PBEsol run on Mg2CuSn (F-43m) finished: energy of formation = 0.04 eV/atom
HLE16 run on Rb6H4IBr (C2/m, No. 12) (remark: doubtful) finished: mean electron mass = 0.62 m_e
PBEsol run on Pd5AgTe (P4/mmm, No. 123) finished: phonon-limited resistivity at 300 K = 8.5 μΩ cm
PBEsol run on InGaAl2P2Sb2 (Pm) finished: shear modulus (Hill average) = 32.07 GPa, Young's modulus (Hill average) = 82.16 GPa, highest zone-centre vibration of the computed cell = 431.4 cm⁻¹, energy of mixing from GaAlPSb and InAlPSb in the Pmc21 structure = 9.481 meV/atom, Poisson's ratio (Hill average) = 0.281, Vickers hardness (empirical estimate) = 4.843 GPa
PBEsol run on MgCuZn2 (Cmmm, No. 65) (remark: doubtful: it relaxed to a cell whose proportions differ from the given one's by over 8%) finished: density of states within about 0.2 eV of the Fermi level = 0.310 states/eV per atom, mean Fermi velocity = 10.96 10⁵ m/s, Drude plasma energy (mean over directions) = 9.036 eV, Drude plasma energy (in the basal plane) = 9.270 eV, Drude plasma energy (along c) = 8.550 eV, resistivity times mean free path, ρλ (mean over directions) = 7.467 10⁻¹⁶ Ω m²
r²SCAN run on TiIrRhPb (I-4m2) finished: lowest optical phonon at the zone centre (negative if imaginary) = 112.6 cm⁻¹
HSE06 run on MgLaSn (I4/mmm, No. 139) (remark: without LO-TO splitting) finished: top optical phonon = 218 cm-1
r²SCAN run on W3Mo3Al2 (R32, No. 155) finished: volume = 15.2 Å³/atom
PBEsol run on Mg2ScZn (P4mm, No. 99) finished: resistivity times mean free path, ρλ (in the basal plane) = 10.27 10⁻¹⁶ Ω m², resistivity times mean free path, ρλ (along c) = 13.45 10⁻¹⁶ Ω m², Poisson's ratio (Hill average) = 0.244, longitudinal speed of sound in a polycrystal = 5.311 km/s, transverse speed of sound in a polycrystal = 3.090 km/s, elastic Debye temperature = 375.6 K
PBEsol run on Cu2IrHg (P4/mmm, No. 123) finished: bulk modulus = 190 GPa
PBEsol run on Ta10MoW (P-1, No. 2) finished: density of states within about 0.4 eV of the Fermi level = 1.108 states/eV per atom, highest zone-centre vibration of the computed cell = 208.3 cm⁻¹, energy of mixing from Ta5Mo and Ta5W in the C2/m structure = 0.279 meV/atom
r²SCAN run on NbAl (Cm, No. 8) finished: electron-phonon coupling constant λ = 0.560, electrons' mean free path at 300 K = 2.362 nm
r²SCAN run on MnFeNi10 (C2/m, No. 12) (remark: without LO-TO splitting) finished: top optical phonon = 306 cm-1
HSE06 run on TaNbSiGe (Pmm2) (remark: without LO-TO splitting) finished: top optical phonon = 374 cm-1
r²SCAN run on paramontroseite VO2 finished: volume = 10.5 Å³/atom; vs lab value: volume = 11.21 Å³/atom (diffraction)
HSE06 run on In4NPSb2 (I-4, No. 82) finished: volume = 26.3 Å³/atom